At the r²SCAN+rVV10 level, elemental bismuth in Cmmm shows a modulus of rigidity of 18.1 GPa, a Young's modulus E of 47.3 GPa, a Poisson ratio (ν) of 0.31, a ρ_calc of 10.2 g/cc, a bulk modulus of 38.7 GPa and an AU of 7.1. Experimentally, Bi (R-3m) has a Poisson's ratio of 0.33 (polycrystal, 295 K) and a bulk modulus of 31.5 GPa (298 K, isothermal). Experimentally, Bi (phase not stated) has a density of 9.8 g/cm³ (solid phase). Experimentally, Bi (rhombohedral, R-3m) has a shear modulus of 12.4 GPa and a Young's modulus of 32 GPa.
At the r2SCAN level, MgZn2Ga8 in C2/m shows a modulus of rigidity of 7.9 GPa, a Young's modulus E of 22.6 GPa, a Poisson ratio (ν) of 0.43, a ρ_calc of 6.21 g/cc, a bulk modulus of 51.7 GPa and an AU of 2.2.